How well do first-principles methods describe Rb3BaBi(P2O7)2 (P21)?

Volume: calculated: r²SCAN 16.81 Å³/atom | lab: 16.76 Å³/atom (273 K, diffraction)